Calculated properties

- stibnite (antimony trisulfide), 2D form, 1 layer: r2SCAN+D3(BJ) average nearest-neighbor distance ⟨dNN⟩ 2.491 Å, distance between the outermost atomic planes 4.863 Å, unit-cell parameter a 3.799 Å, lattice constant b 11.12 Å
- Pb₂SeS (P4/mmm): WC mean atomic volume 27.7 Å^3/atom
- platinum disulfide (PtS₂), Pt-site Al (AlPt) in a sheet, 8.33% Al: DFT (PBEsol) (remark: doubtful) net spin magnetisation per cell 0.944 Bohr magnetons
- CaLaAlO₄(100) surface (I4mm), 7.4 Å film: DFT (PBEsol) IP 4.62 eV
- PdSe2 (Pa-3): PBE+rVV10L density of electronic states g(E) within roughly 0.4 eV on either side of the Fermi level 0.565 states/eV per atom
- FeNiB₂(010) surface (Amm2), 5.7 Å film: DFT (PBEsol) magnetic moment 0.21 μB per atom
- calcium hydride fluoride (CaHF) (F4̄3m): r2SCAN meta-GGA (remark: doubtful: it includes the strain energy of another functional's geometry) ΔHf -2.44 eV/atom
- W2C (P-31m), F substituting for C (site 1 of 2), 1 in 9: DFT (PBEsol) density of electronic states g(E) within roughly 0.4 eV on either side of the Fermi level 0.597 states/eV per atom
- wurtzite silicon carbide(101̄0) surface, 10.7 Å film, hydrogen-capped: PET-OMAD-S (machine-learned potential) surface energy referenced to the bulk and molecular H₂ -0.025 J/m2
- GaSc3N4 (Pmmm), neutral Sc-on-Ga antisite, 32-atom cell: DFT (PBEsol) average displacement of first-nearest-neighbor atoms away from the defect site 0.018 Å, max. displacement of host atoms 0.044 Å
- gamma-gallium selenide (R3m), 2D form, 2 layers: rVV10 IP 5.58 eV; vs expt.: GaSe (P-6m2): ionisation energy = 5.4 eV (ultraviolet photoemission in ultrahigh vacuum)
- BaNiS2 (P4/nmm), (100) surface, 6.5 Å film: r2SCAN meta-GGA WF 3.96 eV
- SnGe₂SeTe₂(112̄0) surface (P3m1), 8.3 Å film: rSCAN theoretical bandgap 0.72 eV
- In3SbP2 (I-4m2): PET-OMat-S (machine-learned potential) ΔHf -0.15 eV/atom
- AlGa₃N₄ (P4̄3m), Al-site Mg (MgAl), 1 in 4: SCAN theoretical largest spacing between adjacent energy levels near the Fermi level 2.634 eV, theoretical occupied-unoccupied gap 0.000 eV; vs expt.: Al0.25Ga0.75N (alloy, amorphous): optical gap = 4.1 eV (film, from transmission cutoff near 300 nm, UV-visible transmission)
- MoW2Fe3Ge2 (Pmmm): rSCAN density of electronic states g(E) within roughly 0.4 eV on either side of the Fermi level 0.572 states/eV per atom, spin polarization near the Fermi level -9.77 %, maximum atom-resolved spin moment 2.692 Bohr magnetons